DFT results

crystal; space group; case; functional; remark; result; experiment
Zr₂VW; R3̄m, No. 166; -; MACE-MPA-0 (machine-learned potential); -; "c44 35.25 GPa; highest Γ-point phonon frequency of the simulation cell 150.8 cm⁻¹; Poisson's ratio (Hill) 0.387; longitudinal sound speed in the polycrystalline material 4.243 km/s; isotropic aggregate V_S 1.825 km/s; Debye temperature Θ_D from the average sound velocity 231.3 K"; -
La₆Ga₂NO; Fm3̄m, No. 225; -; PET-OMAD-S (machine-learned potential); -; compression modulus 65 GPa; -
Sr₂Fe₂OS₂Cl₂; I4/mmm, No. 139; +2% strain applied along the [001] axis; DFT-PBEsol; without LO-TO splitting; top zone-centre optical mode 363 cm⁻¹; -
TaNb₂IrNi₂; I4/mmm, No. 139; -; DFT (r2SCAN); -; volume 14.7 A^3/atom; -
In₃GaSe₂S₂; R3m, No. 160; +3% strain applied along the [112̄0] axis; r²SCAN+rVV10; -; calculated bandgap energy 0.87 eV; -
SrPdAuSi2; I-4m2; +1.2% uniaxial strain along [110]; DFT (r2SCAN); without LO-TO splitting; top zone-centre optical mode 340 cm⁻¹; -
Ti₄C₂SnP; P6̄m2, No. 187; -; optB88-vdW; -; density of states N(E) averaged over approximately E_F ± 0.2 eV 0.354 states/eV per atom; -
Sr₄SbTe₂Cl; I4/mmm, No. 139; -; DFT (r2SCAN); doubtful; electron band mass 0.38 m_e; -
CsRbH₂Te₂; Pm, No. 6; -; RPA@r²SCAN; -; formation energy per atom -0.66 eV per atom; -
Hg₂MnZnS₂Se₂; P1, No. 1; -; DFT (LDA); -; magnetization M 0.00 μ_B/atom; -
SrLaYAg; P4mm, No. 99; -; DFT-PBEsol; -; compression modulus 31 GPa; -
barium cyanamide; R3̄m, No. 166; -; hybrid DFT (HSE06); -; volume 20.4 A^3/atom; -
Sb2CrO2Se3; I4/mmm; -; SevenNet-0 (machine-learned potential); -; compression modulus 60 GPa; -
LiBiH6; P312; -; DFT (r2SCAN); -; "ρ 4.285 g/cm³; avg. NN distance r_NN 1.905 Å; a 4.702 Å; lattice parameter c 4.491 Å; mean distance d_avg of the 2 nearest atoms from the H site 1.927 Å"; -
Rh₂CuPb; Fm3̄m, No. 225; -; PET-OMat-S (machine-learned potential); without LO-TO splitting; top zone-centre optical mode 174 cm⁻¹; -
B₂AsP; Cm, No. 8; -; DFT-PBEsol; -; compression modulus 155 GPa; -
Tl₂O₂ClI; Pmm2, No. 25; (001)-plane biaxial strain: +2.4%; HSE06+D3(BJ); -; volume 23.0 A^3/atom; -
ordered Hg₀.₂₅Mg₀.₇₅Se; Amm2, No. 38; -; DFT-PBEsol; -; formation energy per atom -0.95 eV per atom; -
NbSn₃S₈; P3̄m1, No. 164; -; mBEEF; -; density of states N(E) averaged over approximately E_F ± 0.4 eV 0.289 states/eV per atom; -
Tl₂Ga₂Se₃Te; R3m, No. 160; -; revPBE0; -; calculated lowest direct bandgap 0.995 eV; -
TiAuZn2; Fm-3m; -; DFT-PBEsol; -; "c44 77.62 GPa; unscreened plasma energy averaged over polarisation directions 3.692 eV; mean ρ_0 × λ over crystal directions 11.91 10⁻¹⁶ Ω m²; Poisson's ratio (Hill) 0.356; longitudinal sound speed in the polycrystalline material 4.357 km/s; isotropic aggregate V_S 2.058 km/s"; -
GaAl₂N₃; Imm2, No. 44; -; DFT (r2SCAN); -; calculated bandgap energy 3.82 eV; GaAl2N3 (alloy, P63mc): band gap = 4.87 eV (film, optical transmittance and reflectance)
BaPtH2; R-3m; -; SCAN+rVV10; -; electron band mass 0.41 m_e; -
Ga₄N₂PAs; R3m, No. 160; -; DFT (LDA); doubtful: it includes the strain energy of another functional's geometry; formation energy per atom -0.33 eV per atom; -